First-principles data

DFT-LDA run on AuPd₅ (P4/mmm, tetragonal) (remark: doubtful) finished: density of states within about 0.2 eV of the Fermi energy = 1.672 states/eV per atom
PET-OMat-S (machine-learned potential) run on Zn₆S₅Se (P31m, trigonal) finished: formation enthalpy = -0.80 eV atom⁻¹
DFT (PBEsol) run on HgLiFrTeSe (C222₁, orthorhombic) finished: cell volume per atom = 30.9 Å3/atom
DFT (PBEsol) run on AcCsSeTe (R3m, rhombohedral) finished: cell volume per atom = 40.7 Å3/atom
SCAN run on AuScSe₂ (R3̄m, rhombohedral) finished: calculated minimum direct band gap = 1.773 eV
vdW-DF3-opt1 run on CaSr2Sb2 (P-3m1) finished: cell volume per atom = 35.4 Å3/atom
LAK run on 3R β-CuCNS (R3m) finished: calculated E_g = 2.40 eV; vs experiment: band gap 3.6 eV (beta, hexagonal (rhombohedral), powder, UV-visible absorption)
DD-r²SCANH run on SrHfF6 (Fm-3m), started as Fm-3m finished: calculated minimum direct band gap = 13.60 eV
SevenNet-0 (machine-learned potential) run on Cd₃Se₂Te (P3m1, trigonal), +3% (0001) biaxial strain, out-of-plane dimension fixed finished: E_strained − E_unstrained = 14.09 meV per atom, mean in-plane stress (negative in compression) = 2.244 GPa
r2SCAN meta-GGA run on ordered Ge₀.₇₅Si₀.₂₅ (R3m, rhombohedral) finished: lowest zone-centre optic mode frequency (negative when imaginary) = 74.15 cm⁻¹, κ_l,avg (300 K) = 53.45 W/m·K, 300 K lattice thermal conductivity (LTC) transverse to the c axis = 55.82 W/m·K, κ_L along the c axis at 300 K = 48.72 W/m·K, orientation-averaged phonon thermal conductivity at 300 K for isotopically pure material = 63.07 W/m·K
PET-OMAD-S (machine-learned potential) run on CrB-type YGe (Cmcm, orthorhombic) finished: formation enthalpy = -0.98 eV atom⁻¹
rSCAN run on ordered Li₀.₅Rb₀.₅NaSe (P4mm, tetragonal) (remark: doubtful: it includes the strain energy of another functional's geometry) finished: formation enthalpy = -1.14 eV atom⁻¹